DFT results

PET-OMat-S (machine-learned potential) gives In4PAs2Sb (space group I-42m) a volume of 30.4 Å³/atom.

CHGNet 0.3.0 (machine-learned potential) gives tetragonal Be₂SSe (space group No. 115) a volume of 16.0 Å³/atom.

PET-OMat-S (machine-learned potential) predicts that c-hafnium dioxide has a volume of 10.9 Å³/atom. Experimentally, it has a volume of 11.15 Å³/atom (diffraction).

BLYP+D4 predicts that tetragonal AuGaTe₂ (space group No. 122) has a volume of 30.3 Å³/atom.

SG4 gives orthorhombic InBPSb (space group No. 25) a volume of 20.2 Å³/atom.

SevenNet-l3i5 (machine-learned potential) gives BiSO3F (space group P21/m) a volume of 18.0 Å³/atom.

PET-OMat-S (machine-learned potential) gives rhombohedral Mg₄SSe₂Te (space group No. 160) a volume of 27.7 Å³/atom.

HSE06 predicts that orthorhombic Co₅Ge (space group No. 38) (remark: doubtful: this method may have relaxed the cell to another structure than the given one) has a volume of 12.2 Å³/atom.

HSEsol gives rhombohedral Sr₂CuZn (space group No. 160) (+3.6% strain applied along the [112̄0] axis) a volume of 32.9 Å³/atom.

PET-OMat-S (machine-learned potential) predicts that hexagonal BaNiZn (space group No. 187) has a volume of 25.1 Å³/atom.

r2SCAN gives Na2LiTaSSe3 (space group Cm) a volume of 38.8 Å³/atom.

PBE0 predicts that CaAsN (space group P21/m) has a volume of 18.3 Å³/atom.